First-principles data

BaAl2Sn2O8 in No. 147 / DFT (PBEsol) / compression modulus: 75 GPa
BaTiS3 in No. 221 / MACE-MPA-0 (machine-learned potential) / compression modulus: 66 GPa; vs observed: BaTiS3 (P63/mmc): bulk modulus 55.4 GPa (powder, synchrotron XRD in a diamond anvil cell)
half-Heusler LiInSn in F-43m / optB88-vdW / compression modulus: 32 GPa
Pb5Sn2Se2Te5 in R3m / SevenNet-l3i5 (machine-learned potential) / compression modulus: 40 GPa
Pt8Ni in No. 139 / EAM (force field) / compression modulus: 281 GPa
Nb3MoN2 in P3m1 / HSE06 hybrid DFT / compression modulus: 267 GPa
Mn2Fe3Ge in P63/mmc / PET-OMat-S (machine-learned potential) / compression modulus: 187 GPa
Co5Pd in No. 164 / MACE-MPA-0 (machine-learned potential) / compression modulus: 187 GPa
KNaNb2O6 in No. 38 / DFT (PBEsol) / compression modulus: 147 GPa; vs observed: KNaNb2O6 (alloy, Amm2): bulk modulus 127.7 GPa (resonant ultrasound spectroscopy)
SrTiH4 in No. 166 / HSE06 hybrid DFT / compression modulus: 73 GPa
CdMg5 in No. 189 / PET-MAD-S 1.6 (machine-learned potential) / compression modulus: 41 GPa
B2 FeRh in Pm-3m / DFT (PBEsol) / compression modulus: 224 GPa
FePt6Cu in No. 123 / EAM (force field) / compression modulus: 269 GPa
MoPd3Si2 in No. 123 / r2SCAN meta-GGA / compression modulus: 203 GPa
Mg2HgSnSe4 in No. 25 / DFT (PBEsol) / compression modulus: 62 GPa
ZnAl2SnO6 in R3 / MACE-MPA-0 (machine-learned potential) / compression modulus: 183 GPa